According to r²SCAN+U ΔSCF, scaled to measurement, Ba₃Si₆O₉N₄ (space group P3) has an estimated energy of Ce³⁺'s lowest 4f-5d absorption of 3.94 eV.

At the r²SCAN+U ΔSCF, scaled to measurement level, Ba2Cd2(PO4)2(TeO3) (space group P21/c) (remark: in a strongly distorted host) shows an estimated energy of Ce³⁺'s lowest 4f-5d absorption of 3.97 eV.

According to r²SCAN+U ΔSCF, scaled to measurement, ferroelectric Al₂BaO₄ (remark: in a strongly distorted host) has an estimated energy of Ce³⁺'s lowest 4f-5d absorption of 3.83 eV.

According to r²SCAN+U ΔSCF, scaled to measurement, Sr₂SF₂ (space group P3̄m1) has an estimated energy of Ce³⁺'s lowest 4f-5d absorption of 3.41 eV.

At the r²SCAN+U ΔSCF, scaled to measurement level, potassium sodium gadolinium iodide (KNa₂GdI₆) (space group R3) shows an estimated energy of Ce³⁺'s lowest 4f-5d absorption of 3.21 eV.

According to r²SCAN+U ΔSCF, scaled to measurement, perovskite ScGdO₃ has an estimated energy of Ce³⁺'s lowest 4f-5d absorption of 3.57 eV.

According to r²SCAN+U ΔSCF, scaled to measurement, strontium tin oxide (Sr₄SnO₆) (space group R3̄c) has an estimated energy of Ce³⁺'s lowest 4f-5d absorption of 2.55 eV.

According to r²SCAN+U ΔSCF, scaled to measurement, LuYO3 (space group Pnma) has an estimated energy of Ce³⁺'s lowest 4f-5d absorption of 3.62 eV.

According to PBEsol ΔSCF, scaled to measurement, barium gadolinium platinum oxide (BaGd₂PtO₅) (space group P4/mbm) has an estimated energy of Ce³⁺'s lowest 4f-5d absorption of 2.62 eV.

According to r²SCAN+U ΔSCF, scaled to measurement, cesium lithium lutetium chloride (Cs₂LiLuCl₆) (space group Fm3̄m) has an estimated energy of Ce³⁺'s lowest 4f-5d absorption of 3.62 eV.

At the PBEsol ΔSCF, scaled to measurement level, SrBaSiS₄ (space group P2₁/c) shows an estimated energy of Ce³⁺'s lowest 4f-5d absorption of 3.38 eV.

According to PBEsol ΔSCF, scaled to measurement, GdSO₄F (space group P2₁/c) has an estimated energy of Ce³⁺'s lowest 4f-5d absorption of 4.65 eV.